Computed values

DFT (LDA) gives AgAlSnS4 (space group I-4) ((001)-plane biaxial strain: +0.8%) a volume per atom of 22 Å³/atom. PET-OMat-S (machine-learned potential) gives Na2In2SeTe3 (space group C2) a bulk modulus of 21 GPa. DFT-HSE06 predicts that BaY (space group P-6m2) has a volume per atom of 44 Å³/atom. PET-OMat-S (machine-learned potential) gives Ca4As2ClI (space group R-3m) a G_Hill of 15.88 GPa, an aggregate Young's modulus Y (VRH) of 40.57 GPa, a c11 of 62.97 GPa, a c12 of 22.25 GPa, a c13 of 16.13 GPa and a c33 of 44.51 GPa. DFT-PBEsol predicts that Ag2CdS4 (space group I41/a) has a min. optical phonon freq. at Γ (imag. as negative) of 44.58 cm-1. DFT (LDA) predicts that Zn3Se2Te (space group Imm2) (remark: doubtful) has a static dielectric constant ε0 of 11. Experimentally, PbS (Fm-3m) at ambient pressure has a volume of 26.06 Å³/atom (250 K, diffraction). DFT-HSE06 predicts that PbS (space group P21/m) (under 1.5 GPa pressure) has a volume per atom of 29 Å³/atom. DFT-PBEsol gives GeSi2C2Sn (space group P3m1) a density of states N(E) averaged over approximately EF ± 0.2 eV of 0.169 states/eV per atom.